Computed values

Y4As3P (Pm-3m) by DFT (PBEsol) => mass density 5.445 g/cm3, mean distance to the closest neighbouring atom 2.856 Å, a 5.713 Å, average Y-site bond length (6 nearest neighbors) 2.856 Å
Nb2MoAl12 (Cm) by DFT (PBEsol) => formation enthalpy -0.21 eV atom⁻¹
CmCl3 (P6_3/m), +1.2% shear strain between [11-20] and [1-100] by HSE06 hybrid DFT => computed band gap 5.43 eV
dhcp aluminum, +1.5% biaxial strain in the (0001) plane by PET-MAD-S 1.6 (machine-learned potential) => average volume per atom 16.3 Å^3/atom; vs experiment: unstrained Al (Fm-3m): volume = 16.41 Å³/atom (diffraction)
In2Al4P3As3 (P3m1) by HSE06 hybrid DFT (remark: doubtful: it includes the strain energy of another functional's geometry) => formation enthalpy -0.54 eV atom⁻¹
HfGaIr2 (Fm-3m) by HSE03 (remark: doubtful: the cell is unstable against strain in DFT) => C11 -46.67 GPa, C12 372.1 GPa, C44 76.95 GPa
TiWPt2Si2 (P2_1/m) by MS0 (remark: doubtful: it includes the strain energy of another functional's geometry) => formation enthalpy -0.62 eV atom⁻¹
ordered Mg0.5Hg0.5S (C2/c) by r2SCAN meta-GGA (remark: without LO-TO splitting) => maximum zone-center phonon frequency (no LO-TO splitting) 395 cm-1
SrPb3Po4 (Pm-3m) by TASK => computed smallest direct gap 1.331 eV
Ru4CoAu4 (I4/mmm), -1.2% biaxial strain in the (100) plane by DFT (PBEsol) => average volume per atom 14.6 Å^3/atom
LuBiC3N6 (R3), -1% biaxial strain in the (0001) plane by PET-OMat-S (machine-learned potential) => strain energy 0.780 meV atom⁻¹, average in-plane stress (σxx + σyy)/2 (tensile > 0) -0.766 GPa
Ge5Si8C (R3m), -3% biaxial strain in the (0001) plane by r2SCAN meta-GGA => average volume per atom 18.7 Å^3/atom
MgHg2Zn3Te6 (Pmm2), at 2 GPa by r2SCAN meta-GGA => me* 0.10 mₑ
FeRhCu2 (P4/mmm) by DFT (PBEsol) => computed band gap 0.00 eV
MoTaS2Se2 (P-6m2), +1.6% biaxial strain in the (0001) plane, other dimensions held by rVV10 => density of states within about 0.2 eV of the Fermi energy 0.482 states/eV per atom
Zr10CrW (P-1), +1.6% biaxial strain in the (001) plane by HISS => density of states within about 0.4 eV of the Fermi energy 0.924 states/eV per atom